First-principles data

orthorhombic triuranium octoxide (Cmmm, orthorhombic), under biaxial strain of +2.25% in the (010) plane, other dimensions fixed | DFT-PBEsol (remark: doubtful) | computed band gap E_g: 0.00 eV; vs experiment: U3O8 (Amm2): band gap = 1.89 eV (film, UV-vis spectroscopy)
orthorhombic LaPd (Cmcm, orthorhombic) | DFT-HSE06 | computed band gap E_g: 0.00 eV
MgCd2Zn4Te7 (R3m), +1.5% biaxial strain in the (0001) plane, other dimensions held | DFT-PBEsol | electron effective mass: 0.08 mₑ
Hg3SnS4 (Pm-3m) | DFT (LDA) | lowest zone-centre optic mode frequency (negative when imaginary): 27.59 cm⁻¹